PET-OMat-S+D3(BJ) (machine-learned potential) predicts that CsK3Ag2Sb2 in Pm has an E_form of -0.36 eV per atom.

optB88-vdW gives trigonal Al2 O6 Sn1 Zn1 in P3̄m1 (remark: doubtful: it includes the strain energy of another functional's geometry) an E_form of -2.31 eV per atom.

PET-OMat-S (machine-learned potential) predicts that monoclinic Cl2 Hf1 S4 Tl2 Zr1 in Pm has an E_form of -1.40 eV per atom.

r2SCAN+D3(BJ) predicts that rhombohedral Cs1 I6 Rb2 Y1 in R3 (remark: doubtful: it includes the strain energy of another functional's geometry) has an E_form of -1.91 eV per atom.

PBEsol gives ScGaN2 in Pmm2 an E_form of -1.07 eV per atom.

RPA@r2SCAN predicts that tetragonal Co2 Si2 Zr1 in I4/mmm has an E_form of -0.70 eV per atom.

AM05 gives rhombohedral ordered Sn₀.₁Si₀.₄Ge₀.₅ in R3m (remark: doubtful: it includes the strain energy of another functional's geometry) an E_form of 0.06 eV per atom.

TM predicts that In2Al3P5 in I-4m2 has an E_form of -0.37 eV per atom.

HSE06 predicts that MgAg2SiSe4 in Pmn21 has an E_form of -0.64 eV per atom.

SevenNet-l3i5 (machine-learned potential) predicts that monoclinic ordered In₀.₅Al₀.₅Se in Cc has an E_form of -0.65 eV per atom.

rVV10 predicts that monoclinic Cl4 Ga1 Se1 Ta1 in C2 has an E_form of -1.20 eV per atom.

PBEsol predicts that LiAuO2 in Cmcm has an E_form of -0.82 eV per atom.

vdW-DF-cx predicts that B3AlAsSb3 in R3m (remark: doubtful: it includes the strain energy of another functional's geometry) has an E_form of 0.37 eV per atom.

WC predicts that V4In2CO in P-3m1 has an E_form of -0.63 eV per atom.

r²SCAN predicts that triclinic Pt3 S2 Se6 in P1 has an E_form of -0.21 eV per atom.

SG4 gives rhombohedral ordered Ga₀.₄Al₀.₆As in R3m an E_form of -0.32 eV per atom.

HSE06 gives rhombohedral Au3 S1 Se3 Ta1 in R3m an E_form of -0.42 eV per atom.

PBEsol predicts that orthorhombic Al3 Nb2 Pt1 in Cmmm has an E_form of -0.57 eV per atom.

PBEsol gives rhombohedral Cd1 In1 O4 Y1 in R3m an E_form of -2.04 eV per atom.

PET-OMat-S+D3(BJ) (machine-learned potential) gives Cd4ZnS3Se2 in Imm2 an E_form of -0.65 eV per atom.

PET-OMat-S (machine-learned potential) gives Hf2CdN in Cmcm an E_form of -0.97 eV per atom.

MACE-MPA-0 (machine-learned potential) gives cubic Al1 Mn1 Ni2 in Fm3̄m an E_form of -0.43 eV per atom. Experiment gives Al1 Mn1 Ni2 (alloy, Pm-3m) a formation enthalpy of -128 kJ/mol (high-temperature direct reaction calorimetry).

r²SCAN predicts that monoclinic Li1 Lu2 O6 Ta1 in P2₁/c has an E_form of -3.39 eV per atom.

PBEsol predicts that trigonal Al1 Ga2 P1 Sb2 in P3m1 has an E_form of -0.19 eV per atom.

PET-OMat-S (machine-learned potential) gives trigonal Mg1 S4 Se4 Zn7 in P3m1 an E_form of -0.81 eV per atom.

LDA predicts that monoclinic Hf2 S4 Se1 Sn1 Te1 in Cm (remark: doubtful: it includes the strain energy of another functional's geometry) has an E_form of -1.09 eV per atom.

r²SCAN predicts that monoclinic As2 P1 S3 Sc6 in C2/m has an E_form of -1.93 eV per atom.

rMS-RPBEl predicts that monoclinic Cd2 Mg1 O2 S2 Zn1 in Pm (remark: doubtful: it includes the strain energy of another functional's geometry) has an E_form of -1.07 eV per atom.

HSE06 gives orthorhombic Ge1 Ta1 Ti1 in Fmmm an E_form of -0.55 eV per atom.

r2SCAN+SOC predicts that Zn3AgCu2 in P4/mmm has an E_form of -0.08 eV per atom.

HSE06 predicts that trigonal Mg1 Te3 Zn2 in P3m1 (remark: doubtful: it includes the strain energy of another functional's geometry) has an E_form of -0.74 eV per atom.

r²SCAN predicts that c-Zr3N4 in I-43d has an E_form of -1.75 eV per atom.